Simulation summary

crystal, space group, system, functional, result, expt.
bcc copper, -, -, DFT (LDA), volume 10.9 Å3/atom, Cu (Fm-3m): volume = 11.81 Å³/atom (diffraction)
Co2NiSi6, P-3m1, -1.5% biaxial strain in the (0001) plane, DFT-PBEsol, "electronic density of states near the Fermi level (within about 0.2 eV) 0.213 states/eV per atom; strain energy E_s 7.313 meV atom⁻¹; average in-plane normal stress (+ tensile, − compressive) -6.417 GPa", -
orthorhombic WTiMo₂Te₈, Pmm2, under uniaxial strain of -0.75% in the [100] direction, rev-vdW-DF2, first-shell Ti bond distance (max.) 2.794 angstrom; average lateral strain 0.225 %, -
MgSnO3, C2/m, -, DFT-PBE, mass density 5.152 g/cm3; mean distance to the closest neighbouring atom 2.023 angstrom; unit cell dimension a 11.58 angstrom; unit cell dimension b 3.219 angstrom; c 6.930 angstrom; lattice parameter β (conventional cell) 107.6 deg, -
Ba2InPO6, P4/mmm, -, PET-OMAD-S (machine-learned potential), elastic stiffness coefficient c44 70.01 GPa, -
rhombohedral ordered Si₀.₁Ge₀.₉, R3m, -, DFT-PBE, volume 23.7 Å3/atom, -
rhombohedral ScAuO₂, R-3m, at 10 GPa, DFT-PBEsol, calculated bandgap energy 1.57 eV, -
rhombohedral ordered Ta₀.₂₅Nb₀.₇₅N, R-3m, at 4 GPa, revTPSS, volume 10.6 Å3/atom, -